{"formula": "BaSnF6", "sg": "R-3m", "case": "+2% uniaxial strain along [11-20]", "xc": "GGA-PBEsol", "computed bandgap energy [eV]": 5.0}
{"formula": "ZnWN2", "sg": "P63/mmc", "case": "-0.75% biaxial strain in the (10-10) plane", "xc": "MGGAC", "computed bandgap energy [eV]": 0.7}
{"formula": "TiCuAl4", "sg": "P4/mmm, No. 123", "xc": "DFT-LDA", "computed bandgap energy [eV]": 0.0}
{"formula": "CdTiO3", "sg": "Cmc21", "case": "on the lattice of ZnTiO3", "xc": "GGA-PBEsol", "computed bandgap energy [eV]": 2.2, "expt.": "unstrained CdTiO3 (Pnma): band gap 2.8 eV (powder, diffuse reflectance)"}
{"formula": "Sr2IrGe", "sg": "R3m, No. 160", "xc": "HSE", "computed bandgap energy [eV]": 0.0}
{"formula": "LiCa2PO", "sg": "P4/mmm, No. 123", "xc": "HSE", "computed bandgap energy [eV]": 1.2}
{"formula": "c-titanium disulphide", "xc": "HSEsol", "computed bandgap energy [eV]": 0.2, "expt.": "TiS2 (C6, P-3m1): optical gap 0.7 eV (298 K, Ti1+xS2, x near 0)"}
{"formula": "Sr3AsBr3", "sg": "Pm-3m, No. 221", "xc": "DD-r²SCANH", "computed bandgap energy [eV]": 3.1}